Calculated properties

Compound	Space group	Case	Theory	Remark	Calculated smallest direct gap [eV]	measured
As2Se3	P21/c	sheet, 1 layer	HSE06 hybrid DFT	-	2.480	bulk As2Se3 (phase not stated): smallest direct gap 2.0 eV (single crystal, 300 K, optical absorption)
Cd2ZnS2Se	Imm2, No. 44	(010) surface, 18.2 Å film	HSE06@PBE	-	2.272	-
Ta3N5	-	(001) slab, about 10 Å thick, with Sb for the outermost Ta	HSE06@PBE	-	1.476	-
HfO2	P42/nmc	(100) surface, 7.1 Å film	DFT (PBE)	-	3.816	bulk HfO2 (phase not stated): smallest direct gap 5.9 eV
AgCuS	Cmcm, No. 63	(100) surface, 5.8 Å film	DFT-LDA	-	1.621	bulk AgCuS (room-temperature orthorhombic (beta), Cmc21): band gap 0.9 eV (optical diffuse reflectance)
ordered PbS0.5Se0.5	P4/mmm, No. 123	(110) surface, 6.0 Å film	HSE03	-	1.793	bulk PbS0.5Se0.5 (alloy, Fm-3m): band gap 0.33 eV (300 K)
AlSb	-	(11-20) film, about 11 Å thick, with As for the outermost Sb	HSE06 hybrid DFT	-	1.971	-
monoclinic Ga2S3	Cc, No. 9	-	DFT (PBE)	-	1.589	band gap 2.8 eV
Cd3F2Br4	I4/mmm, No. 139	-	HSE06@PBE	-	2.993	-
Mg2Ti3O8	C2/m	(100) surface, 9.7 Å film	PBE+U	-	3.516	-
Ti3Pt2NiGe3	I-4m2	-	DFT (PBE)	-	0.779	-
ordered GaSe0.5S0.5	P63mc, No. 186	2D slab, 3 layers	HSE06@PBE	-	2.314	-
K3P	P63/mmc, No. 194	(0001) surface, 15.2 Å film	PBE0@PBE	-	1.475	-
Ca4PAsI2	C2/m, No. 12	(010) surface, 4.4 Å film	HSE06@PBE	-	2.233	-
GeTe	Ibam, No. 72	2D slab, 1 layer	rev-vdW-DF2	doubtful: the gap is so narrow that the bands may be crossed or inverted	0.625	-
zinc-blende HgTe	-	(110) surface, 9.4 Å film	HSE06 hybrid DFT	-	1.236	bulk HgTe (F-43m): band gap 0.0 eV (300 K)
LiAgF4	P21/c, No. 14	(001) surface, 12.1 Å film	r2SCAN meta-GGA	-	0.905	-
MgCdZn2S4	P3m1	(11-20) surface, 7.8 Å film	PBE+D3(BJ)	-	2.511	-
rock-salt ScN	-	(110) surface, 12.8 Å film	DFT (PBE)	-	0.693	bulk ScN (rock-salt, Fm-3m): smallest direct gap 2.1 eV
ordered Mg0.75Hg0.25S0.25Te0.75	P3m1, No. 156	(11-20) surface, 11.1 Å film	PW91	-	1.787	-
Cd2SeTe	P3m1	(11-20) surface, 6.8 Å film	HSE06@PBE	-	2.311	-
ordered Mg0.5Cd0.5S	P3m1, No. 156	(11-20) surface, 6.1 Å film	DFT (PBEsol)	-	2.575	-
Ga2AlP2As	P3m1	-	PBE+SOC	-	1.456	-
zinc-blende Si0.5Ge0.5	-	(110) surface, 9.9 Å film, hydrogen-capped	RPBE	-	1.191	-